Formula; Space group; Functional; E_f [eV atom⁻¹]; experimental value
HoHg; Pm-3m; r²SCAN; -0.59; -
Zr2Cu; I4/mcm; r2SCAN+rVV10; -0.11; Zr2Cu (I4/mmm): formation enthalpy -33 kJ/mol (by calorimetry)
cubic CaPd2In intermetallic; Fm-3m; PBE; -0.65; -
rhombohedral Pt3Te2 (platinum telluride); R-3m; vdW-DF-cx; -0.14; -
rhombohedral thallium nickelate (TlNiO3); R3; r2SCAN+U; -0.87; -
tetragonal LuAgBi2 intermetallic; P4/nmm; r²SCAN; -0.36; -
SrZn2Sb2; P-3m1; HSE06; -0.60; -
rhombohedral Na3IrF6 (sodium iridium fluoride); R-3; r2SCAN+rVV10; -2.46; -
tetragonal Ti2NbAu intermetallic; P42/mmc; r2SCAN+rVV10; -0.32; -
orthorhombic Ra2SrF6 (radium strontium fluoride); Immm; HSE06; -3.95; -
rhombohedral Na2AuSb (sodium gold antimonide); R3m; r2SCAN+rVV10; -0.46; -
LuYCu2S4; P3m1; r²SCAN; -1.58; -